Calculated properties

| Compound | Space group | Case | Functional | Remark | Result | lab value |
|---|---|---|---|---|---|---|
| Sn3NO4F3 | #146 | - | HSE06 | - | density 4.003 g/cm³; mean distance to the nearest neighbour 1.767 Å; lattice constant a 11.52 Å; lattice constant c 5.315 Å; mean distance from the N site to its 4 nearest neighbours 1.577 Å | - |
| La3Pt3Bi4 | #220 | +2% biaxial strain in the (001) plane | PET-OMAD-S (machine-learned potential) | - | volume 26.3 Å³/atom | - |
| Hf6CoGa2 | P-62m | at 16 GPa | r2SCAN | - | density of states within about 0.2 eV of the Fermi level 0.944 states/eV per atom | - |
| Hf3PdNi2 | #123 | - | r2SCAN | - | formation energy -0.46 eV/atom | - |
| Mo3Co4Sn2 | #164 | +3.38% shear strain between [1-100] and [0001] | WC | - | net magnetic moment 0.65 μB/atom | - |
| ordered Hg0.25Zn0.75S | #156 | -1% biaxial strain in the (0001) plane | r2SCAN | - | lattice constant a 3.843 Å; lattice constant c 12.98 Å; density 5.251 g/cm³; mean distance to the nearest neighbour 2.347 Å; shortest distance from S to its first shell of neighbours 2.310 Å; longest distance from S to its first shell of neighbours 2.520 Å | - |
| Ag2ZnSiS4 | I-4 | -1.5% biaxial strain in the (001) plane | HSE06 | - | lattice constant a 5.628 Å; lattice constant c 10.52 Å; density 4.362 g/cm³; mean distance to the nearest neighbour 2.263 Å; shortest distance from Zn to its first shell of neighbours 2.347 Å; longest distance from Zn to its first shell of neighbours 2.347 Å | unstrained Ag2ZnSiS4 (monoclinic, Pc): density = 4.366 g/cm³ (calculated from X-ray cell) |
| Co2Ni12CuAg | #65 | - | r2SCAN | - | volume 11.1 Å³/atom | - |
| TiPt2Se5Te | Cm | - | HSE06 | doubtful: it includes the strain energy of another functional's geometry | formation energy -0.68 eV/atom | - |
| ordered Ga0.25Al0.75As0.25Sb0.75 | #156 | +1% biaxial strain in the (10-10) plane | PET-OMAD-S (machine-learned potential) | - | volume 27.9 Å³/atom | - |
| C4H12Al2B12Cl12 | #14 | at 3 GPa | HSE06+D3 | - | lattice constant a 8.487 Å; lattice constant b 9.797 Å; lattice constant c 13.23 Å; density 2.033 g/cm³; mean distance to the nearest neighbour 1.513 Å; shortest distance from B to its first shell of neighbours 1.733 Å | C4H12Al2B12Cl12 (P21/c): a = 8.907, b = 10.447, c = 14.033 Å (single crystal, 100 K, single-crystal X-ray diffraction, on the paper's own axes) |
| FeSbO4 | #109 | - | LDA | - | net magnetic moment 0.00 μB/atom | - |